DFT results

At the DFT (PBEsol) level, I2O5 (P21/c) ((010)-plane biaxial strain: +1.5%) shows a volume of 15.4 Å³ per atom.
At the CHGNet 0.3.0 (machine-learned potential) level, Sr2SiMnO6 (P-3m1) (remark: not the ground state; without LO-TO splitting) shows a top optical phonon of 723 cm⁻¹.
At the PET-OMat-S+D3(BJ) (machine-learned potential) level, trigonal Te (P3121) (remark: without LO-TO splitting) shows a top optical phonon of 136 cm⁻¹. As measured, it has a highest zone-centre phonon of 142 cm⁻¹ (crystalline tellurium, Raman scattering).
According to DFT (PBE), YSc2InN4 (I-4m2) has a hole mass (harmonic mean over directions) of 0.394 m_e.
According to DFT (r2SCAN), antifluorite Li2Te (Fm-3m) (at 4 GPa) has a volume of 20.5 Å³ per atom. In the lab, Li2Te (Fm-3m) at ambient pressure shows a volume of 22.93 Å³/atom (diffraction).
According to DFT (PBE), InGaN2 (P3m1) (+1% biaxial strain in the (10-10) plane) has a volume of 14.1 Å³ per atom.
According to DFT (LDA), Hg2GeSe4 (C2) has a lattice constant a of 7.966 Å, a lattice constant b of 11.11 Å, a lattice constant c of 5.632 Å, a density of 7.438 g/cm³ and a mean distance to the nearest neighbour of 2.457 Å. Experiment gives Hg2GeSe4 (tetragonal, low-temperature modification, I-4) a density of 7.2 g/cm³ (calculated from X-ray cell).
At the DFT (PBEsol) level, F6LiPt (R-3) shows a density of states within about 0.2 eV of the Fermi level of 0.963 states/eV per atom.
According to DFT (LDA), Se5Te (C2) (-3% biaxial strain in the (010) plane) has an energy relative to the unstrained cell of 13.61 meV/atom and a mean in-plane stress, positive in tension of -3.000 GPa.
At the DFT (PBEsol) level, BaO9Sr2Ti3 (P-3m1) ((0001)-plane biaxial strain: +2.25%) shows an energy relative to the unstrained cell of 13.39 meV/atom and a mean in-plane stress, positive in tension of 7.951 GPa.
At the DFT (LDA) level, A-type O3Sm2 shows a net moment of 2.00 μB per atom.
At the DFT (LDA) level, SSeW (Cm) ((100)-plane biaxial strain: +0.8%) shows a hole mass (harmonic mean over directions) of 0.690 m_e.
According to DFT (PBEsol), CGe2Si2Ta (P3m1) ((0001)-plane biaxial strain: -4.5%) has a computed band gap of 0.00 eV.
At the SCAN level, a 2D sheet of Te2W shows an ionization potential of 4.81 eV.
At the optB88-vdW level, B3MoTi (Cmcm) (remark: doubtful: it includes the strain energy of another functional's geometry) shows an energy of formation of -0.60 eV per atom.
According to HSE06@PBE, Li2NbTaO6 (R3) has a computed band gap of 6.00 eV.
At the PET-OMat-S (machine-learned potential) level, Na4H3F (Pm-3m) (-1% uniaxial strain along [110]) shows a volume of 13.6 Å³ per atom.
According to DFT (PBEsol), Co2NiSi3Ti3 (Amm2) (uniaxially strained by +1.5% along [100]) has a longest distance from Ti to its first shell of neighbours of 3.085 Å and a mean transverse strain of -0.470 %.
According to DFT (r2SCAN), AlBP2 (R3m) has a volume of 16.0 Å³ per atom.
According to rev-vdW-DF2, ReS4Sn (P3m1) has a volume of 20.5 Å³ per atom.
At the DFT (PBEsol) level, ordered Mg0.125Zn0.875O (Cm) (uniaxially strained by +1% along [100]) shows a lattice constant a of 21.80 Å, a lattice constant b of 3.236 Å, a lattice constant c of 5.594 Å, a density of 5.322 g/cm³, a mean distance to the nearest neighbour of 1.973 Å and a shortest distance from Mg to its first shell of neighbours of 1.961 Å.
According to DFT (PBE), Fe5CuO8 (R-3m) (remark: not the ground state) has a density of 5.186 g/cm³, a mean distance to the nearest neighbour of 1.951 Å, a lattice constant a of 5.954 Å, a lattice constant c of 14.73 Å and a mean distance from the Cu site to its 6 nearest neighbours of 2.084 Å.
According to DFT (PBE), Ga2AlSbAs2 (P3m1) (-3% uniaxial strain along [11-20], other dimensions held) has a mean distance to the nearest neighbour of 2.497 Å, a shortest distance from Sb to its first shell of neighbours of 2.595 Å and a longest distance from Sb to its first shell of neighbours of 2.665 Å.
At the rev-vdW-DF2 level, a 2D sheet of GeSb2Se4 shows a lattice constant a of 3.991 Å, a mean distance to the nearest neighbour of 2.785 Å, a height between the outermost atoms of 10.53 Å, a shortest distance from Se to its first shell of neighbours of 2.638 Å and a longest distance from Se to its first shell of neighbours of 3.002 Å.